Simulation summary

Formula, Symmetry, System, Method, Remark, Result, observed
Cs₂Cu₂SSe, "Amm2, no. 38", -, DFT-r2SCAN, without LO-TO splitting, ω_max(Γ) 402 1/cm, -
LaTiNO₂, "I2₁2₁2₁, no. 24", -, r²SCAN+D3(BJ), -, formation energy from the elements -3.0 eV atom⁻¹, -
VRuGe, "P6̄m2, no. 187", at the lattice parameters of NbRuGe, DFT-r2SCAN, without LO-TO splitting, ω_max(Γ) 248 1/cm, -
Ta5W, P-3m1, -, rSCAN, -, calculated band gap 0.0 eV, -
ScRhSi, "P6̄2m, no. 189", -, HSEsol, -, density of states within about 0.2 eV of the Fermi energy 0.248 states/eV per atom, -
Nb₂PtCu, "C2/m, no. 12", -, HISS, -, calculated band gap 0.0 eV, -
monoclinic HfO₂, -, at a pressure of 6 GPa, DFT-r2SCAN, -, longest O–neighbour distance in the first coordination sphere 2.211 Å; ΔV/V_0 -3.327 %, -
MgSc₃O, "Pm3̄m, no. 221", -, optB88-vdW, -, minimum optical phonon frequency ω_min at the Γ point (imaginary modes negative) 197.5 1/cm, -
Rb₂YScS₄, "P3̄m1, no. 164", -, DFT-PBEsol, -, G_Hill 29.69 GPa; Young's modulus E in the Hill approximation 74.02 GPa; single-crystal elastic constant C11 88.53 GPa; single-crystal elastic constant C12 30.49 GPa; single-crystal elastic constant C13 26.98 GPa, -
Ga2S2Te, Cc, -1.5% uniaxial strain along [100], r²SCAN+SOC, -, volume per atom 26 Å³ per atom, -
LaZnSi, "Pmmm, no. 47", -, OFR2, -, calculated band gap 0.0 eV, -
ZrTaV₂Ge₂, "P4mm, no. 99", -, optB86b-vdW, doubtful: it includes the strain energy of another functional's geometry, formation energy from the elements -0.5 eV atom⁻¹, -
AuSnIn₂, "Pm, no. 6", -, DFT-HSE06, doubtful: it relaxed to a cell whose proportions differ from the given one's by over 8%, density of states within about 0.2 eV of the Fermi energy 0.307 states/eV per atom; average Fermi velocity 8.881 10⁵ m/s, -
Cd2GeO4, C2/m, on the lattice of Cd2SnO4, DFT-HSE06, -, average nearest-neighbor distance 1.993 Å; mean bond length between the Ge site and its 6 nearest neighbours 1.993 Å, -
Cd2Hg3Zn3S8, P3m1, -, r²SCAN+rVV10, -, formation energy from the elements -0.7 eV atom⁻¹, -
B5Al2P4As3, R3m, -, PET-OMAD-S (machine-learned potential), -, minimum optical phonon frequency ω_min at the Γ point (imaginary modes negative) 58.27 1/cm, -
Y2VAsO8, I-4m2, -, DD-RSH-CAM, -, calculated min. direct gap 6.971 eV, -
Ga₄AlP₄As, "Imm2, no. 44", (010)-plane biaxial strain: +0.8%, DFT-HSE06, -, calculated min. direct gap 2.110 eV, -
KGeAs, P63mc, -, DFT-r2SCAN, -, D_calc 3.793 g/cm3; average nearest-neighbor distance 2.802 Å; lattice parameter a 3.892 Å; cell parameter along the c axis 12.46 Å; mean bond length between the As site and its 3 nearest neighbours 2.546 Å, -
β-ZrSi, Cmcm, +3% biaxial strain in the (010) plane, DFT-PBEsol, -, volume per atom 18 Å³ per atom, unstrained ZrSi (Cmcm): volume 17.49 Å³/atom (diffraction)
Y₂ZrP₃, "I4/mmm, no. 139", (001)-plane biaxial strain: -1%, DFT-HSE06, -, density of states within about 0.2 eV of the Fermi energy 0.224 states/eV per atom; elastic strain energy 3.789 meV per atom; ⟨σ_∥⟩ (tension positive) -2.970 GPa, -
SiSbH, "P3m1, no. 156", -, r²SCAN+rVV10, -, m_h* (harmonic average over directions) 0.215 mₑ, -
YTi₂N₃, "P3̄m1, no. 164", -, WC, -, density of states within about 0.2 eV of the Fermi energy 0.346 states/eV per atom, -
Mn₂CoSn, "F4̄3m, no. 216", -, DFT-r2SCAN, -, density of states within about 0.2 eV of the Fermi energy 0.227 states/eV per atom; average Fermi velocity 7.611 10⁵ m/s; electron spin polarization in an energy window around E_F 44.60 %; largest local magnetic moment (spin contribution) 3.921 μ_B, -